DFT results

TaTeSe, two-dimensional crystal; MACE-MPA-0 (machine-learned potential) (remark: without LO-TO splitting); highest phonon wavenumber at q = 0 (without LO–TO splitting) 226 cm-1
Cd3SeTe2 [P3m1]; PBE+D3; calculated minimum direct band gap 0.272 eV
Mg2SnGeN4 [Pc], under biaxial strain of -1% in the (001) plane; PET-OMat-S (machine-learned potential); elastic strain energy 1.869 meV/atom; average in-plane stress (tensile positive) -2.295 GPa
Cu2O [Pn-3m]; r²SCAN; volume 12.9 Å3/atom; vs experiment: volume = 12.97 Å³/atom (diffraction)